NaMnO2 (P2/c) by SevenNet-l3i5+D3(BJ) (machine-learned potential) => volume per atom 11.0 Å^3/atom [measured: NaMnO2 (C2/m): volume = 10.70 Å³/atom (diffraction)]
BeZnO2 (I-42d) by SevenNet-0 (machine-learned potential) => heat of formation -2.10 eV per atom
Pb2HgB2O6 (R-3m) by DFT (PBEsol) (remark: doubtful) => hole effective mass (harmonic mean over directions) 1.970 m_e
LiMnO2 (Fddd, no. 70) by DFT (PBEsol) => unit-cell edge length a 7.887 Å, b-axis lattice constant 7.949 Å, unit-cell parameter c 9.193 Å, density 4.328 g cm⁻³, mean NN distance 1.936 Å [measured: LiMnO2 (orthorhombic, Pmmn): density = 4.2 g/cm³]
AlB3As4 (Imm2) by GFN1-xTB (tight binding) (remark: doubtful: it relaxed to a cell whose proportions differ from the given one's by over 8%) => volume per atom 16.7 Å^3/atom
Nb4Co2C (Fd-3m, no. 227) by DFT (PBE) => net magnetic moment μ 0.28 Bohr magnetons per atom
Cs3Ni2F9 (P6_3/mmc, no. 194) by PBE+U => volume per atom 18.9 Å^3/atom
W2MoSi6 (I4/mmm) by MACE-MPA-0 (machine-learned potential) => heat of formation -0.42 eV per atom
W2Se3Te, two-dimensional crystal, in-plane uniaxial ε = -1.5%, ⊥ shortest lattice translation by HSE06@PBE (remark: doubtful) => conduction band minimum below the vacuum level 3.33 eV
MgCuO2 (P-6m2) by PET-OMat-S (machine-learned potential) => lowest zone-center optical phonon frequency (negative if imaginary) 184.6 cm^-1
CuSn3O4 (P4mm, no. 99) by DFT-LDA => volume per atom 15.4 Å^3/atom
NbMo2 (P-3m1, no. 164), under biaxial strain of +2.4% in the (0001) plane by DFT (PBEsol) => electronic DOS in a window of about ±0.2 eV centered on the Fermi energy 0.563 states/eV per atom, mean in-plane normal stress in the tension-positive convention 7.365 GPa
FeCo3 (P4/mmm, no. 123) by DFT (PBEsol) => volume per atom 10.6 Å^3/atom
Ba2ZrHfO6 (P4/mmm, no. 123), at 8 GPa by PET-OMAD-S (machine-learned potential) => volume per atom 13.8 Å^3/atom
ZrWN2 (P4/mmm, no. 123), at 3 GPa by DFT (PBE) => electronic DOS in a window of about ±0.2 eV centered on the Fermi energy 0.525 states/eV per atom, average Fermi velocity 6.019 10⁵ m/s
La5N4P (C2/m, no. 12) by DFT (PBEsol) => unit-cell edge length a 12.51 Å, b-axis lattice constant 3.774 Å, unit-cell parameter c 9.614 Å, density 6.521 g cm⁻³, mean NN distance 2.572 Å, conventional unit cell angle β 118.7 deg